Q: What does r²SCAN give for scheelite-type hafnium germanate (at 20 gigapascals)?
A: The cell length a is 4.750 Å, the lattice parameter c is 10.16 Å, the density ρ is 9.130 g cm⁻³, the mean nearest-neighbor separation is 1.803 Å, the min. Hf–1NN distance is 2.085 Å and the longest Hf–X distance (X = first-shell neighbor) is 2.175 Å.
In experiments on HfGeO4 (scheelite, I41/a) at ambient pressure, a = 4.849 Å (X-ray diffraction).

Task: estimate the PET-OMat-S (machine-learned potential) result for NaNbO3 (sodium niobium oxide) in R3m.
Answer: cell volume per atom 13.1 A^3/atom
When NaNbO3 (Pbcm) is measured, the volume is 11.88 Å³/atom (diffraction).

Task: estimate the LDA result for MnNiCl2Br2 in C2/m.
Answer: cell volume per atom 20.4 A^3/atom

Task: estimate the GGA-PBE result for Mn4CoB2P in I4/mcm.
Answer: cell length a 5.484 Å and lattice parameter c 10.43 Å

Q: What does EAM (force field) give for Co2Ni2Cu in R-3m (+1.5% biaxial strain in the (0001) plane)?
A: The E_strained − E_unstrained is 5.071 meV/atom and the mean in-plane normal stress in the tension-positive convention is 4.657 GPa.

Task: estimate the PET-OMAD-S+D3(BJ) (machine-learned potential) result for YInN2 in R-3m.
Answer: cell volume per atom 13.0 A^3/atom

Task: estimate the LDA result for VMoS2Te2 in P3m1.
Answer: magnetization M 0.11 Bohr magnetons per atom

Task: estimate the MACE-MPA-0 (machine-learned potential) result for RuAl2 in I4/mmm (ε_biax = -0.5% in the (001) plane).
Answer: lowest optical phonon frequency at Γ (imaginary shown as negative) 231.5 cm-1

Q: What does r²SCAN give for Ge2BiSb3Te8 in Pm ([100], [010] shear strain component = +6.75%) (remark: doubtful)?
A: The longest Te–X distance (X = first-shell neighbor) is 3.942 Å.

Task: estimate the MACE-MPA-0 (machine-learned potential) result for FeNiPBr in P3m1 (remark: without LO-TO splitting).
Answer: highest optical phonon frequency at Γ 285 cm-1

Q: What does revTPSS give for Cd2Zn3S3Se2 in R3m (remark: doubtful: it includes the strain energy of another functional's geometry)?
A: The E_form is -0.60 eV/atom.

Task: estimate the r²SCAN result for Y4Sb2Se3 in P-43m (remark: doubtful: the gap is so narrow that the bands may be inverted).
Answer: m_h* (harmonic average over directions) 0.150 mₑ